First-principles data

| Formula | Symmetry | System | Method | Theoretical band gap [eV] | measured |
|---|---|---|---|---|---|
| MgZnO2 | P3m1 | +3% uniaxial strain along [11-20], other dimensions held | rSCAN | 2.22 | MgZnO2 (alloy, P63mc): band gap = 4.5 eV (film) |